DFT results

compound, symmetry, system, functional, remark, highest-frequency Γ mode without LO–TO splitting [cm⁻¹], expt.
PbZnTe2, P3m1, -, SevenNet-l3i5 (machine-learned potential), without LO-TO splitting, 169, -
TaAs2, P6_222, -, DFT (PBE), without LO-TO splitting, 206, "TaAs2 (C2/m): highest zone-centre phonon = 286 cm⁻¹ (by Raman scattering, on a single crystal)"
TiMoS4, P-6m2, -, GFN1-xTB (tight binding), doubtful: it relaxed to a cell whose proportions differ from the given one's by over 8%; without LO-TO splitting, 395, -
InAlSb2, P3m1, +1.5% uniaxial strain along [11-20], PET-MAD-S 1.6 (machine-learned potential), without LO-TO splitting, 309, -